## trigonal Cd4S3Se [P3m1], V_Cd⁰ center (site 1 of 4), supercell size: 32 atoms
HSE03 results
remark: doubtful: the moment doesn't fit the electron count, so bands are partly filled on this k-mesh
calculated maximum bandgap in the neighbourhood of the Fermi energy: 1.480 eV
calculated gap between the highest occupied and lowest unoccupied levels: 0.000 eV
total spin moment per cell: 1 Bohr magnetons
max. atomic spin moment ms: 0.268 Bohr magnetons

## 8H-ZnS, V_Zn⁰ center (site 2 of 4), supercell size: 48 atoms
PBEsol results
remark: doubtful: the moment doesn't fit the electron count, so bands are partly filled on this k-mesh
calculated maximum bandgap in the neighbourhood of the Fermi energy: 1.779 eV
calculated gap between the highest occupied and lowest unoccupied levels: 0.000 eV
experimental value: undoped ZnS (8H, P63mc): band gap 3.83 eV

## vacancy-ordered double perovskite Cs2TeCl6
PBEsol results
calculated maximum bandgap in the neighbourhood of the Fermi energy: 2.577 eV
calculated gap between the highest occupied and lowest unoccupied levels: 2.577 eV
experimental value: optical gap 2.51 eV (powder, optical absorption edge)

## zinc-blende GaSb [F-43m], Ga_i⁰ center, supercell size: 32 atoms
r²SCAN results
calculated maximum bandgap in the neighbourhood of the Fermi energy: 0.490 eV
calculated gap between the highest occupied and lowest unoccupied levels: 0.000 eV
experimental value: undoped GaSb (F-43m): band gap 0.67 eV

## monoclinic InGaAl2O6 [Cm], In_Al⁰ center (site 2 of 2), supercell size: 30 atoms
HSE06@PBE results
calculated maximum bandgap in the neighbourhood of the Fermi energy: 4.287 eV
calculated gap between the highest occupied and lowest unoccupied levels: 4.287 eV

## hexagonal K6MnSe4 [P6_3mc]
PBE results
calculated maximum bandgap in the neighbourhood of the Fermi energy: 1.248 eV
calculated gap between the highest occupied and lowest unoccupied levels: 1.248 eV

## gahnite (ZnAl2O4)
LDA results
calculated maximum bandgap in the neighbourhood of the Fermi energy: 4.222 eV
calculated gap between the highest occupied and lowest unoccupied levels: 4.222 eV

## tetragonal InHF2 [P4/mmm]
PBE+D2 results
calculated maximum bandgap in the neighbourhood of the Fermi energy: 1.082 eV
calculated gap between the highest occupied and lowest unoccupied levels: 1.082 eV

## triclinic SnP2O7 [P-1], N_O center (site 5 of 7), substitution level 1/28
HSE03 results
remark: doubtful
calculated maximum bandgap in the neighbourhood of the Fermi energy: 2.844 eV

## rhombohedral ScBi2FeO6 [R3], V_O⁰ center (site 1 of 2), supercell size: 30 atoms
PBE0 results
remark: not the ground state; doubtful: the moment doesn't fit the electron count, so bands are partly filled on this k-mesh
calculated maximum bandgap in the neighbourhood of the Fermi energy: 0.849 eV
calculated gap between the highest occupied and lowest unoccupied levels: 0.000 eV
total spin moment per cell: 13.5 Bohr magnetons
max. atomic spin moment ms: 4.195 Bohr magnetons

## monoclinic Sn4S5Se3 [Pm]
PBE+D3(BJ) results
calculated maximum bandgap in the neighbourhood of the Fermi energy: 0.579 eV
calculated gap between the highest occupied and lowest unoccupied levels: 0.579 eV
experimental value: SnS1.25Se0.75 (alloy, P-3m1): optical gap 1.71 eV (300 K, piezoreflectance)

## rhombohedral Mg2SnGeO6 [R3]
HSE06@PBE results
calculated maximum bandgap in the neighbourhood of the Fermi energy: 4.172 eV
calculated gap between the highest occupied and lowest unoccupied levels: 4.172 eV

## In3GaTe2Se2 [P3m1], Al substituting for In (next to 1 In and 3 Se), 1 in 12
HSE06@PBE results
calculated maximum bandgap in the neighbourhood of the Fermi energy: 0.806 eV
calculated gap between the highest occupied and lowest unoccupied levels: 0.806 eV

## cubic NaSrIn3P4 [P-43m], In_Na⁰ center, supercell size: 36 atoms
PBE0 results
calculated maximum bandgap in the neighbourhood of the Fermi energy: 0.751 eV
calculated gap between the highest occupied and lowest unoccupied levels: 0.000 eV

## tetragonal CuGaI4 [I-4], Zn_Cu center, substitution level 1/5
PBEsol results
calculated maximum bandgap in the neighbourhood of the Fermi energy: 1.364 eV
calculated gap between the highest occupied and lowest unoccupied levels: 0.000 eV

## cubic Cu3TaSe4 [P-43m], S_Se center, substitution level 1/16
HSE06 results
calculated maximum bandgap in the neighbourhood of the Fermi energy: 2.415 eV
calculated gap between the highest occupied and lowest unoccupied levels: 2.415 eV
experimental value: undoped Cu3TaSe4 (sulvanite, P-43m): band gap 2.35 eV